Calculated properties

Crystal & Space group & System & Method & Remark & Result & expt. \\
\hline
Ag$_{2}$KRbTe$_{2}$(11$\bar{2}$0) surface & P$\bar{3}$m1, No. 164 & thickness t = 9.5 Å & HSE12s & - & ionisation energy 4.90 eV & - \\
ZrTi$_{2}$CrN$_{4}$ & R3m, No. 160 & - & SevenNet-0 (machine-learned potential) & without LO-TO splitting & highest optical phonon frequency at Γ 598 cm^-1 & - \\
Lu$_{2}$Si$_{2}$O$_{7}$(010) surface & P2$_{1}$/c, No. 14 & thickness t = 5.3 Å & DFT (PBEsol) & - & EA 2.96 eV & - \\
Cu$_{2}$Ni$_{2}$Ru(0001) surface & R$\bar{3}$m, No. 166 & thickness t = 10.2 Å & hybrid DFT (HSE06) & - & D(E) averaged from about 0.2 eV below to about 0.2 eV above E$_{F}$ 0.440 states/eV per atom & - \\
Ir$_{2}$O$_{2}$F$_{3}$ & - & film with its surfaces parallel to the (001) planes, about 11 Å thick, orientation given in the ordered crystal's axes, with chlorine in place of the outermost fluorine & DFT-LDA & - & work function Φ 6.35 eV & - \\
NiCa$_{4}$O$_{6}$ & R$\bar{3}$c, No. 167 & cobalt at the nickel position (Co$_{\mathrm{Ni}}$), site fraction 1/4 & hybrid DFT (HSE06) & - & theoretical E$_{LUMO}$ − E$_{HOMO}$ 2.722 eV; net μ$_{spin}$ per cell 1 μB; maximum site-projected spin moment 1.080 μB & - \\
PdTi$_{10}$Sb$_{5}$ & C2, No. 5 & neutral titanium-on-antimony antisite (Ti$_{\mathrm{Sb}}$) (next to 2 Pd and 8 Ti), 32-atom cell, μ$_{i}$ = μ$_{i}$(pure element) & hybrid DFT (HSE06) & doubtful: it includes the strain energy of another functional's geometry & E$_{f}$ 1.67 eV & - \\
FePtO$_{2}$ & R$\bar{3}$m, No. 166 & - & hybrid DFT (HSE06) & - & theoretical band gap 0.00 eV & - \\
ordered ReS0.5Se1.5 & #2 & freestanding sheet, 2L & r²SCAN+D3(BJ) & - & ionisation energy 5.50 eV & - \\
In$_{2}$Al$_{3}$AgSe$_{8}$ & P$\bar{4}$, No. 81 & - & rVV10 & doubtful: it includes the strain energy of another functional's geometry & ΔH$_{f}$ -0.63 eV atom⁻¹ & - \\
GaInZn$_{4}$La$_{2}$ & Pmm2, No. 25 & - & BEEF-vdW & doubtful: it includes the strain energy of another functional's geometry & enthalpy of mixing ΔH$_{mix}$ from the Pmma end members LaZn$_{2}$In and LaZn$_{2}$Ga 11.41 meV atom⁻¹ & - \\
Zn4S2SeTe & Pmm2 & neutral Se vacancy, 32-atom cell, from the pure elements & DFT (PBEsol) & - & E$_{f}$ 3.23 eV & - \\
ordered Zr$_{0.5}$Ti$_{0.5}$I$_{2}$ & - & two-dimensional (2D) nanosheet & HISS & - & theoretical width of the largest electronic gap close to E$_{F}$ 0.698 eV; theoretical E$_{LUMO}$ − E$_{HOMO}$ 0.698 eV & - \\
PtMo$_{4}$Ta$_{5}$(101) surface & P4/mmm, No. 123 & thickness t = 6.3 Å & DFT (PBEsol) & doubtful & D(E) averaged from about 0.2 eV below to about 0.2 eV above E$_{F}$ 0.913 states/eV per atom & - \\
TaTiHf$_{2}$N & P4/mmm, No. 123 & neutral hafnium-on-tantalum antisite (Hf$_{\mathrm{Ta}}$), 30-atom cell, μ$_{i}$ = μ$_{i}$(pure element) & r²SCAN+SOC & - & E$_{f}$ 0.05 eV & - \\
Ni$_{2}$PdCo$_{3}$ & P$\bar{6}$m2, No. 187 & - & r²SCAN+rVV10 & - & D(E) averaged from about 0.2 eV below to about 0.2 eV above E$_{F}$ 0.945 states/eV per atom; spin polarisation near the Fermi level -70.74 %; maximum site-projected spin moment 2.046 μB & - \\
Ni$_{3}$PdB$_{2}$ & Fmm2, No. 42 & neutral palladium-on-nickel antisite (Pd$_{\mathrm{Ni}}$) (site 2 of 2), 36-atom cell, μ$_{i}$ = μ$_{i}$(pure element) & DFT (PBEsol) & - & E$_{f}$ 0.66 eV & - \\
Sc3CuO & Cmcm & - & HISS & - & D(E) averaged from about 0.2 eV below to about 0.2 eV above E$_{F}$ 0.644 states/eV per atom & - \\
BiSeBr & P3m1, No. 156 & two-dimensional (2D) nanosheet, 1-layer & HSE06+D3 & - & avg. NN distance r$_{NN}$ 2.907 angstrom; height difference Δz between the highest and lowest atoms 3.429 angstrom; lattice parameter along the a axis 4.134 angstrom & - \\
ordered W$_{0.5}$Mo$_{0.5}$Ni & P4/mmm, No. 123 & iron at the tungsten position (Fe$_{\mathrm{W}}$), site fraction 1/8 & r²SCAN+rVV10 & - & D(E) averaged from about 0.4 eV below to about 0.4 eV above E$_{F}$ 0.893 states/eV per atom; spin polarisation near the Fermi level -1.92 %; maximum site-projected spin moment 2.934 μB & - \\
Ti2Cu3Al & P63/mmc & (10-10) surface, 8.5 Å film & DFT (r2SCAN) & - & net magnetic moment μ 0.49 μ_B/atom & - \\
K2Na2HgAs2 & R-3m & (11-20) surface, 8.0 Å film & hybrid DFT (HSE06) & - & E$_{surf}$ 0.27 J/m2 & - \\
ilmenite-type MgGeO3 & R-3 & Ti substituting for Ge, 1 in 8 & hybrid DFT (HSE06) & - & theoretical width of the largest electronic gap close to E$_{F}$ 5.564 eV; theoretical E$_{LUMO}$ − E$_{HOMO}$ 5.564 eV & undoped MgGeO3 (Pbca): optical gap 5.68 eV (polycrystal, 295 K, diffuse reflectance) \\
ZnAg$_{2}$La & R$\bar{3}$m, No. 166 & - & PET-OMat-S (machine-learned potential) & - & ΔH$_{f}$ -0.25 eV atom⁻¹ & - \\